Calculated properties

Sr3GeS4 (Cm)
functional: r²SCAN+rVV10
electron DOS mass: 0.90 m_e
smallest principal value of the conduction-band effective mass tensor: 0.23 m_e
largest principal value of the conduction-band effective mass tensor: 5.22 m_e
interband spacing to the next-higher band at the electron band edge: 0.82 eV
hole DOS mass: 1.20 m_e
smallest principal effective mass of holes: 0.42 m_e

Sr3BeO4 (R-3c)
functional: r2SCAN
electron DOS mass: 0.48 m_e
smallest principal value of the conduction-band effective mass tensor: 0.37 m_e
largest principal value of the conduction-band effective mass tensor: 0.57 m_e
interband spacing to the next-higher band at the electron band edge: 1.25 eV
hole DOS mass: 4.50 m_e
smallest principal effective mass of holes: 1.88 m_e

Cs2HgMnCl6 (Fm-3m)
functional: r²SCAN+U+rVV10
electron DOS mass: 0.31 m_e
minimum interband spacing to the next-higher band over near-edge electron states: 1.40 eV
smallest principal value of the conduction-band effective mass tensor: 0.32 m_e
largest principal value of the conduction-band effective mass tensor: 0.32 m_e
interband spacing to the next-higher band at the electron band edge: 1.58 eV
hole DOS mass: 1.37 m_e

PbBi2Ta2O9 (I4/mmm)
functional: r2SCAN
electron DOS mass: 0.52 m_e
smallest principal value of the conduction-band effective mass tensor: 0.39 m_e
largest principal value of the conduction-band effective mass tensor: 1.00 m_e
interband spacing to the next-higher band at the electron band edge: 0.18 eV
hole DOS mass: 2.49 m_e
smallest principal effective mass of holes: 0.59 m_e

RbLuO2 (R-3m)
functional: r2SCAN
electron DOS mass: 1.28 m_e
smallest principal value of the conduction-band effective mass tensor: 0.52 m_e
largest principal value of the conduction-band effective mass tensor: 0.66 m_e
interband spacing to the next-higher band at the electron band edge: 2.84 eV
hole DOS mass: 3.88 m_e
smallest principal effective mass of holes: 1.32 m_e

CrSI (F-43m)
functional: r²SCAN+rVV10
electron DOS mass: 0.70 m_e
smallest principal value of the conduction-band effective mass tensor: 0.57 m_e
largest principal value of the conduction-band effective mass tensor: 0.57 m_e
interband spacing to the next-higher band at the electron band edge: 0.41 eV
hole DOS mass: 13.48 m_e
smallest principal effective mass of holes: 3.10 m_e

BaPbO2 (C2/c)
functional: r2SCAN
electron DOS mass: 0.74 m_e
smallest principal value of the conduction-band effective mass tensor: 0.45 m_e
largest principal value of the conduction-band effective mass tensor: 1.38 m_e
interband spacing to the next-higher band at the electron band edge: 1.29 eV
hole DOS mass: 1.36 m_e
smallest principal effective mass of holes: 0.66 m_e

AlSn2TaO8 (P2)
functional: r2SCAN
electron DOS mass: 0.44 m_e
smallest principal value of the conduction-band effective mass tensor: 0.39 m_e
largest principal value of the conduction-band effective mass tensor: 0.51 m_e
interband spacing to the next-higher band at the electron band edge: 0.76 eV
hole DOS mass: 6.47 m_e
smallest principal effective mass of holes: 1.35 m_e

Sr2PbSe3 (P4/mmm)
functional: r²SCAN+rVV10
electron DOS mass: 0.51 m_e
smallest principal value of the conduction-band effective mass tensor: 0.14 m_e
largest principal value of the conduction-band effective mass tensor: 3.48 m_e
interband spacing to the next-higher band at the electron band edge: 0.00 eV
hole DOS mass: 0.19 m_e
smallest principal effective mass of holes: 0.19 m_e

TaNS (Pmmn)
functional: r²SCAN+D4
electron DOS mass: 2.45 m_e
minimum interband spacing to the next-higher band over near-edge electron states: 0.00 eV
smallest principal value of the conduction-band effective mass tensor: 0.29 m_e
largest principal value of the conduction-band effective mass tensor: 7.17 m_e
interband spacing to the next-higher band at the electron band edge: 0.18 eV
hole DOS mass: 0.46 m_e

Li6Ca2CdO6 (R-3)
functional: r2SCAN
electron DOS mass: 0.58 m_e
smallest principal value of the conduction-band effective mass tensor: 0.57 m_e
largest principal value of the conduction-band effective mass tensor: 0.65 m_e
interband spacing to the next-higher band at the electron band edge: 2.78 eV
hole DOS mass: 15.12 m_e
smallest principal effective mass of holes: 3.76 m_e

CsInBr3 (Fm-3m)
functional: r²SCAN+rVV10
electron DOS mass: 0.65 m_e
smallest principal value of the conduction-band effective mass tensor: 0.24 m_e
largest principal value of the conduction-band effective mass tensor: 0.24 m_e
interband spacing to the next-higher band at the electron band edge: 3.73 eV
hole DOS mass: 2.77 m_e
smallest principal effective mass of holes: 0.51 m_e

CsHg2I5 (I4/mcm)
functional: r²SCAN+rVV10
electron DOS mass: 0.43 m_e
smallest principal value of the conduction-band effective mass tensor: 0.19 m_e
largest principal value of the conduction-band effective mass tensor: 0.70 m_e
interband spacing to the next-higher band at the electron band edge: 0.92 eV
hole DOS mass: 5.48 m_e
smallest principal effective mass of holes: 1.66 m_e

ZrIBr (Pnma)
functional: r2SCAN
electron DOS mass: 5.89 m_e
smallest principal value of the conduction-band effective mass tensor: 0.38 m_e
largest principal value of the conduction-band effective mass tensor: 16.72 m_e
interband spacing to the next-higher band at the electron band edge: 0.11 eV
hole DOS mass: 1.48 m_e
smallest principal effective mass of holes: 0.84 m_e

CuGaI4 (Pban)
functional: r2SCAN
electron DOS mass: 0.35 m_e
smallest principal value of the conduction-band effective mass tensor: 0.32 m_e
largest principal value of the conduction-band effective mass tensor: 0.43 m_e
interband spacing to the next-higher band at the electron band edge: 0.61 eV
hole DOS mass: 3.15 m_e
smallest principal effective mass of holes: 1.04 m_e

vacancy-ordered double perovskite Rb2HfBr6
functional: r²SCAN+rVV10
electron DOS mass: 7.61 m_e
smallest principal value of the conduction-band effective mass tensor: 1.64 m_e
largest principal value of the conduction-band effective mass tensor: 1.64 m_e
interband spacing to the next-higher band at the electron band edge: 0.00 eV
hole DOS mass: 5.89 m_e
smallest principal effective mass of holes: 1.48 m_e

Mn2ZnAs2 (Cm)
functional: r2SCAN
electron DOS mass: 1.96 m_e
smallest principal value of the conduction-band effective mass tensor: 0.43 m_e
largest principal value of the conduction-band effective mass tensor: 2.57 m_e
interband spacing to the next-higher band at the electron band edge: 0.29 eV
hole DOS mass: 2.63 m_e
smallest principal effective mass of holes: 0.15 m_e

TaMoSe3Cl (P3m1)
functional: r²SCAN+D4
electron DOS mass: 2.25 m_e
minimum interband spacing to the next-higher band over near-edge electron states: 1.06 eV
smallest principal value of the conduction-band effective mass tensor: 0.56 m_e
interband spacing to the next-higher band at the electron band edge: 1.10 eV
hole DOS mass: 2.45 m_e
smallest energy separation to the next band among states near the valence band maximum: 0.89 eV

LaAcO2Te (Cmcm)
functional: r2SCAN
electron DOS mass: 0.72 m_e
smallest principal value of the conduction-band effective mass tensor: 0.46 m_e
largest principal value of the conduction-band effective mass tensor: 2.41 m_e
interband spacing to the next-higher band at the electron band edge: 0.20 eV
hole DOS mass: 3.67 m_e
smallest principal effective mass of holes: 0.44 m_e

LiSnN (P63mc)
functional: r2SCAN
electron DOS mass: 0.92 m_e
smallest principal value of the conduction-band effective mass tensor: 0.40 m_e
largest principal value of the conduction-band effective mass tensor: 0.55 m_e
interband spacing to the next-higher band at the electron band edge: 0.87 eV
hole DOS mass: 4.86 m_e
smallest principal effective mass of holes: 0.47 m_e

NiSnS2Br2 (R-3m)
functional: r²SCAN+rVV10
electron DOS mass: 1.48 m_e
smallest principal value of the conduction-band effective mass tensor: 0.39 m_e
largest principal value of the conduction-band effective mass tensor: 7.49 m_e
interband spacing to the next-higher band at the electron band edge: 0.74 eV
hole DOS mass: 2.80 m_e
smallest principal effective mass of holes: 1.32 m_e

Cs2AgSbI6 (R-3)
functional: r²SCAN+rVV10
electron DOS mass: 0.51 m_e
smallest principal value of the conduction-band effective mass tensor: 0.22 m_e
largest principal value of the conduction-band effective mass tensor: 0.24 m_e
interband spacing to the next-higher band at the electron band edge: 2.37 eV
hole DOS mass: 0.97 m_e
smallest principal effective mass of holes: 0.34 m_e

BaPb2S3 (Cmcm)
functional: r²SCAN+rVV10
electron DOS mass: 1.44 m_e
smallest principal value of the conduction-band effective mass tensor: 0.17 m_e
largest principal value of the conduction-band effective mass tensor: 12.13 m_e
interband spacing to the next-higher band at the electron band edge: 0.05 eV
hole DOS mass: 0.77 m_e
smallest principal effective mass of holes: 0.24 m_e

CaYAlO4 (CALYO) (I4mm)
functional: r2SCAN
electron DOS mass: 0.60 m_e
smallest principal value of the conduction-band effective mass tensor: 0.55 m_e
largest principal value of the conduction-band effective mass tensor: 0.75 m_e
interband spacing to the next-higher band at the electron band edge: 1.60 eV
hole DOS mass: 3.21 m_e
smallest principal effective mass of holes: 0.81 m_e

cubic strontium titanate (Pm-3m)
functional: r2SCAN
electron DOS mass: 2.327 m_e
smallest principal value of the conduction-band effective mass tensor: 0.687 m_e
largest principal value of the conduction-band effective mass tensor: 0.687 m_e
interband spacing to the next-higher band at the electron band edge: 0.00 eV
hole DOS mass: 5.223 m_e
smallest principal effective mass of holes: 1.838 m_e
experiment: electron mass = 1.5 mₑ (a cyclotron mass, at a low temperature, by quantum oscillations, on electron-doped single crystals)

GaAlN2 (Pna2_1)
functional: r2SCAN
electron DOS mass: 0.27 m_e
smallest principal value of the conduction-band effective mass tensor: 0.26 m_e
largest principal value of the conduction-band effective mass tensor: 0.29 m_e
interband spacing to the next-higher band at the electron band edge: 2.33 eV
hole DOS mass: 1.89 m_e
smallest principal effective mass of holes: 0.74 m_e

stannite-type copper zinc silicon selenide
functional: r2SCAN
electron DOS mass: 0.13 m_e
smallest principal value of the conduction-band effective mass tensor: 0.13 m_e
largest principal value of the conduction-band effective mass tensor: 0.16 m_e
interband spacing to the next-higher band at the electron band edge: 1.09 eV
hole DOS mass: 1.43 m_e
smallest principal effective mass of holes: 0.71 m_e

ZnGeSbP (Pna2_1)
functional: r²SCAN+rVV10
electron DOS mass: 0.82 m_e
smallest principal value of the conduction-band effective mass tensor: 0.22 m_e
largest principal value of the conduction-band effective mass tensor: 1.66 m_e
interband spacing to the next-higher band at the electron band edge: 0.29 eV
hole DOS mass: 0.68 m_e
smallest principal effective mass of holes: 0.42 m_e

Li8PbO6 (R-3)
functional: r2SCAN
electron DOS mass: 0.75 m_e
smallest principal value of the conduction-band effective mass tensor: 0.69 m_e
largest principal value of the conduction-band effective mass tensor: 0.83 m_e
interband spacing to the next-higher band at the electron band edge: 4.85 eV
hole DOS mass: 10.04 m_e
smallest principal effective mass of holes: 1.98 m_e

In3AsTe2Br2 (P3m1)
functional: r²SCAN+rVV10
electron DOS mass: 0.21 m_e
smallest principal value of the conduction-band effective mass tensor: 0.09 m_e
largest principal value of the conduction-band effective mass tensor: 14.88 m_e
interband spacing to the next-higher band at the electron band edge: 0.49 eV
hole DOS mass: 1.33 m_e
smallest principal effective mass of holes: 0.61 m_e

BaMnZnP2 (I-4m2)
functional: r2SCAN
electron DOS mass: 0.86 m_e
smallest principal value of the conduction-band effective mass tensor: 0.39 m_e
largest principal value of the conduction-band effective mass tensor: 1.56 m_e
interband spacing to the next-higher band at the electron band edge: 0.22 eV
hole DOS mass: 0.52 m_e
smallest principal effective mass of holes: 0.28 m_e

Li2CaS2 (P-3m1)
functional: r²SCAN+rVV10
electron DOS mass: 3.49 m_e
smallest principal value of the conduction-band effective mass tensor: 0.51 m_e
largest principal value of the conduction-band effective mass tensor: 3.65 m_e
interband spacing to the next-higher band at the electron band edge: 2.03 eV
hole DOS mass: 1.97 m_e
smallest principal effective mass of holes: 0.89 m_e